Cu2InGaO4 (copper indium gallium oxide) in R-3m
functional: vdW-DF3-opt2
average electron effective mass: 0.49 m0

Mo3InO9 (molybdenum indium oxide) in P6mm
functional: PET-OMat-S (machine-learned potential)
average volume per atom: 14.9 A^3/atom

Ba3SrTaNbO9 in P3m1, (0001) plane strained biaxially by +2%
functional: HSE
average volume per atom: 15.9 A^3/atom

Pb4HgS5 (lead mercury sulfide) in I4
functional: rMGGAC
reciprocal of the direction-averaged inverse hole effective mass: 0.378 m0

C2H12Ga2N2 in P2_1/c
functional: r2SCAN+D4+SOC
average electron effective mass: 1.09 m0

tetragonal potassium niobate
functional: r²SCAN
average volume per atom: 13.0 A^3/atom
experimental value: volume 12.98 Å³/atom (diffraction)

Fe5Co3 intermetallic in I4/mmm
functional: SCAN+rVV10
DOS near EF (about ±0.2 eV): 0.225 states/eV per atom
electron spin polarization in an energy window around EF: 22.40 %
maximum atom-resolved spin moment: 2.867 μB

Mo4SSe6Te in Cm
functional: TASK
computed direct band gap: 1.095 eV

Cd2Sn2AsSb3 in C2, (100) plane strained biaxially by -1.5%
functional: GGA-PBEsol
computed Eg: 0.00 eV

cubic perovskite barium titanate, (001) plane strained biaxially by -2.4%
functional: GGA-PBEsol
average volume per atom: 12.2 A^3/atom
experimental value: unstrained BaTiO3 (Pm-3m): volume 13.61 Å³/atom (diffraction)

C4Br2F6Te in C2/c, at 6 GPa
functional: r2SCAN+rVV10
average electron effective mass: 2.30 m0

MnGa4 in Im-3m, +1.5% shear strain between [110] and [001]
functional: HISS
remark: not the ground state
net magnetic moment μ: 0.49 μB/atom

SnCdSeTe in R3m
functional: r2SCAN+rVV10
ΔEf: -0.44 eV/atom

Ca2AuO2I in R-3m, +0.75% biaxial strain in the (10-10) plane
functional: GGA-PBEsol
average volume per atom: 21.1 A^3/atom

B2 CuZn
functional: LDA
DOS near EF (about ±0.2 eV): 0.231 states/eV per atom
mean Fermi velocity ⟨vF⟩: 13.27 10⁵ m/s

IrCuAl6 intermetallic in P-6m2
functional: r²SCAN
ΔEf: -0.34 eV/atom

C5H14ClN3 in P2_1/c, at 8 GPa
functional: HSE06+D3
average volume per atom: 6.6 A^3/atom
experimental value: C5H14ClN3 (P21/c) at ambient pressure: volume 8.96 Å³/atom (143 K, diffraction)

Mn2Ir4InAl in P4/mmm
functional: r²SCAN
C13: 186.2 GPa
C33: 293.0 GPa
C44: 140.6 GPa
maximum atom-resolved spin moment: 4.032 μB
orbital magnetic moment of the most magnetic element: 0.078 μB
Poisson's ratio (Hill): 0.306

TaW6Co intermetallic in P4/mmm, keeping the TaW6Mo lattice
functional: GGA-PBEsol
net magnetic moment μ: 0.21 μB/atom

CaSnCl4 (calcium tin chloride) in C2/m, keeping the CaSnBr4 lattice
functional: TASK
remark: doubtful
average electron effective mass: 1.27 m0

HfNi4Zn intermetallic in F-43m
functional: LDA
DOS near EF (about ±0.2 eV): 0.684 states/eV per atom

Fe3GaZn2 intermetallic in P4/mmm
functional: r²SCAN
ΔEf: 0.08 eV/atom

Ga6AsP5 in C222, +0.8% strain applied along the [010] axis
functional: HSE
computed Eg: 2.15 eV

CsKSe (cesium potassium selenide) in P4/nmm
functional: rMS-RPBEl
computed Eg: 2.52 eV